First-principles data

Al₅P₃As₂ (Imm2, No. 44), at 2 GPa / GGA-PBEsol / atomic volume 20.9 Å3/atom
SrCaHgGe (I4̄m2, No. 119) / r2SCANh / atomic volume 27.5 Å3/atom
Al₂In₂N₂PAs (Pmm2, No. 25), +2% biaxial strain in the (100) plane / HSE / atomic volume 18.1 Å3/atom
SrPbSSe (P4/mmm, No. 123) / GGA-PBEsol / atomic volume 27.7 Å3/atom
Mg₄Te₃Se (Pmm2, No. 25) / LAK / atomic volume 32.4 Å3/atom
B₃P₂N (P3m1, No. 156) / HISS / atomic volume 9.5 Å3/atom
TiTaWRh (F-43m) / GGA-PBEsol / atomic volume 15.5 Å3/atom
LaCu₂InO₄ (P3̄m1, No. 164), +1.5% biaxial strain in the (0001) plane / HSE / atomic volume 16.3 Å3/atom
GaAl₃N₄ (Amm2, No. 38) / r2SCAN-L / atomic volume 10.7 Å3/atom
ZnIr₂Sn₂ (P3̄m1, No. 164) / GGA-PBEsol / atomic volume 17.9 Å3/atom
Mg₆InSn (P6̄m2, No. 187) / GGA-PBEsol / atomic volume 22.1 Å3/atom
Sr2Ir3Ag (R-3m) / r²SCAN / atomic volume 19.8 Å3/atom
Sc₂Ni₂Ge (Immm, No. 71) / r2SCAN+rVV10 / atomic volume 15.5 Å3/atom
MnOsAl (P4/nmm, No. 129), +1% uniaxial strain along [100] / GGA-PBEsol / atomic volume 12.5 Å3/atom
rhombohedral BaTiO₃, at 15 GPa / r²SCAN / atomic volume 11.9 Å3/atom; vs measured: BaTiO3 (R3m) at ambient pressure: volume 12.83 Å³/atom (diffraction)
Hf2TiS6 (P-3m1) / r2SCAN+D3(BJ) / atomic volume 21.3 Å3/atom
Fe₅Co (P6̄2m, No. 189) / GGA-PBEsol / atomic volume 9.8 Å3/atom
MgZn2SeTe2 (Imm2) / GGA-PBEsol / atomic volume 27.5 Å3/atom
Cu₂NiAl₃ (P4/mmm, No. 123) / optB88-vdW / atomic volume 12.9 Å3/atom
HfSe2IBr (C2) / r2SCAN+D3(BJ)-ATM / atomic volume 30.5 Å3/atom
Hf₃Ru₃BP₂ (P6̄2m, No. 189) / r²SCAN / atomic volume 14.3 Å3/atom
Ti₃Pt₄ (I4/mmm, No. 139), +1.6% uniaxial strain along [100] / GGA-PBEsol / atomic volume 15.6 Å3/atom
MnIr₅ (P2/m, No. 10) / MACE-MPA-0 (machine-learned potential) / atomic volume 14.2 Å3/atom
Cd₆TeS₄Se (Cm, No. 8) / GGA-PBEsol / atomic volume 26.6 Å3/atom